Simulation summary

crystal & space group & experiment & theory & result \\
\hline
cubic lithium aluminum carbide LiAlC & F$\bar{4}$3m & - & r2SCAN & density 2.61 g/cm³; energy above competing phases 29 meV/atom; cohesive energy 4.46 eV/atom \\
2H delafossite CuCrO$_2$ & - & - & r²SCAN+U & holes' least distance to the next band, among the states near their edge 0.00 eV; hole mass in the lightest direction 2.69 mₑ; hole mass in the heaviest direction 15.16 mₑ; holes' distance to the next band at their edge 0.00 eV; distance from the electrons' edge to the other spin's 0.00 eV; distance from the holes' edge to the other spin's 0.00 eV \\
monoclinic Co2 Ge1 Si1 & P2$_1$ & - & r2SCAN & net moment 0.0 μB per atom \\
monoclinic Bi1 I1 S1 & C2/m & Bi1 I1 S1 (Pnma): volume 29.62 Å³/atom (diffraction) & rev-vdW-DF2 & volume 31 Å³ per atom \\
trigonal intermetallic Li$_3$BaZn$_2$ & P$\bar{3}$m1 & - & r2SCAN & volume 24 Å³ per atom \\
monoclinic Ge1 O3 Sn1 & C2/m & - & HSE06 & calculated band gap 3.4 eV \\
Th6Pd5Au3 & R3 & - & r2SCAN & energy of formation -0.8 eV per atom \\
monoclinic strontium nickel cobalt oxide SrNiCo$_2$O$_6$ & C2/m & - & r²SCAN+U & density 5.05 g/cm³ \\
monoclinic F4 Ge1 Sn1 & P2$_1$ & - & the Bethe-Salpeter equation (on r²SCAN's bands) & binding energy of the lowest singlet exciton by the Bethe-Salpeter equation 0.904 eV; height of the first bright exciton above the lowest singlet 0.000 meV; separation of the lowest singlet from the first that isn't dark 0.000 meV; total oscillator strength of the first bright exciton 5.50 per nm³; best-polarised oscillator strength of the first bright exciton 16.5 per nm³; height of the lowest singlet exciton above the lowest triplet 993.3 meV \\
Ta2CrRu & Fm-3m & - & PBEsol & resistivity at 300 K of a square wire 8 nm wide 30.8 μΩ cm \\
tetragonal scandium silver hydride ScAgH & P4/nmm & - & r2SCAN & resistivity at 300 K of a square wire 8 nm wide in r2SCAN 19.9 μΩ cm \\
orthorhombic K1 N1 O2 W1 & Pmc2$_1$ & - & r²SCAN, of the electrons alone, at long wavelengths & birefringence 0.020; refractive index 2.316 \\